Compound, Space group, System, Method, Remark, Result, expt.
SrK2Br4, "Pbam, no. 55", (110) surface plane, r²SCAN, -, E_surf 0.2 J/m², -
Ga2S3, "I4cm, no. 108", -, r²SCAN, -, self-trapping energy EST of a hole 0.30 eV; position of the hole polaron level relative to the valence band edge 0.80 eV, -
Zn2CuCoSb2, "I-42d, no. 122", -, r²SCAN+rVV10, -, enthalpy of formation 0.0 eV atom⁻¹, -
Li5AgO4, Fddd, -, r²SCAN, -, enthalpy of formation -1.6 eV atom⁻¹, -
RuPr2I2, "P-3m1, no. 164", (0001) surface plane, r²SCAN+rVV10, 4f levels left out, VBM depth below vacuum 5.2 eV, -
Al4In2Ru3Co3, "P4/mmm, no. 123", -, r²SCAN, -, magnetization M 0.0 μB/atom, -
ZnMn3C, "Pm-3m, no. 221", -, r²SCAN, -, calculated bandgap energy 0.0 eV, -
Co2O3, "C2/m, no. 12", (20-1) surface plane, r²SCAN+U, -, VBM depth below vacuum 7.0 eV, -
Nb2O3, "P-1, no. 2", -, r²SCAN, -, ρ_calc 6.75 g/cm^3; cohesive energy Ec 6.73 eV atom⁻¹; N(EF) 0.216 per eV per atom, -
WVCuO6, "R3, no. 146", -, r²SCAN+U, -, V/N 11 Å³/atom, -
ordered Mn2Sn0.5Ge0.5, "P4/nmm, no. 129", -, r²SCAN, -, magnetization M 0.0 μB/atom, -
CsCl-type AlOs, -, -, r²SCAN, -, charge-current spin polarization Pj (majority spin positive) 0.00 %; minimum plasma frequency over all directions 8.60 eV; max. eigenvalue of the ωp tensor 8.60 eV; product of bulk resistivity and electron mean free path 5.6 10⁻¹⁶ Ω m²; ρ0λ along the optimal transport axis 5.6 10⁻¹⁶ Ω m²; ρλ along the worst axis 5.6 10⁻¹⁶ Ω m², -
DyLaO2Cl2, "P4/nmm, no. 129", -, r²SCAN+rVV10, -, ρ_calc 6.26 g/cm^3; E_compound − E_competing phases 19 meV/atom, -
B2S3, "Ama2, no. 40", -, optB86b-vdW, -, V/N 21 Å³/atom, B2S3 (P21/c): volume 20.04 Å³/atom (diffraction)
Re3WON7H4, "P3m1, no. 156", -, r²SCAN+rVV10, -, ρ_calc 9.87 g/cm^3; E_compound − E_competing phases 26 meV/atom; cohesive energy Ec 5.32 eV atom⁻¹, -
MoSi2, "Pnma, no. 62", -, r²SCAN, -, incompressibility 204 GPa, "MoSi2 (tetragonal, I4/mmm): bulk modulus 191.8 GPa (about 95% dense, 5.991 g/cc)"
Mg15NiO16, P42/mmc, -, r²SCAN0, -, magnetization M 0.1 μB/atom, -
CsTi2W9Si22N44, Pm, -, r²SCAN, -, magnetization M 0.0 μB/atom, -
Be4Ti9C9, "R-3m, no. 166", -, r²SCAN, -, incompressibility 241 GPa, -
Al7Cr3Te14, P-3, "scheme: MBD-FI, parts: layers", "HSE06+MBD-FI (on r²SCAN+rVV10's structures, with its gain from restacking)", -, interlayer binding energy (HSE06+MBD-FI) 13.2 meV/Å^2, -
WMoB8, P-6m2, -, r²SCAN, -, enthalpy of formation -0.3 eV atom⁻¹, -
IrNbSi, "F-43m, no. 216", -, r²SCAN, -, incompressibility 217 GPa, -
Mn3Sb, "P63/mmc, no. 194", -, r²SCAN, -, ρ_calc 7.20 g/cm^3; E_compound − E_competing phases 101 meV/atom; cohesive energy Ec 3.09 eV atom⁻¹; N(EF) 0.69 per eV per atom, -
MnNaCsAs2O6, "P21, no. 4", neutral vacant O site (Va_O), r²SCAN+U, -, total magnetic moment difference (cell with one vacancy minus perfect cell) 0.00 Bohr magnetons, -
Al3In12GdF24, "Fmmm, no. 69", -, r²SCAN, -, V/N 19 Å³/atom, -
AgLiKSbS4, "I-4, no. 82", -, HSE06, -, calculated minimum direct band gap 2.46 eV, -
ThCaB4C4, "P4/mnc, no. 128", -, r²SCAN, -, ρ_calc 5.56 g/cm^3; E_compound − E_competing phases 11 meV/atom; cohesive energy Ec 6.77 eV atom⁻¹; N(EF) 0.16 per eV per atom, -
SnPbK2Br2Cl4, "P21/c, no. 14", (100) surface plane, r²SCAN+rVV10, -, VBM depth below vacuum 5.9 eV, -
LuBO3, "Pnma, no. 62", -, HSE06, -, calculated bandgap energy 6.6 eV, -
D03 Mn3Si, -, -, r²SCAN, -, incompressibility 194 GPa, -
TcLi47O23N, "Pm, no. 6", -, HSE06, -, calculated bandgap energy 2.8 eV, -
SnGe17As2, R3m, -, r²SCAN+rVV10, -, magnetization M 0.0 μB/atom, -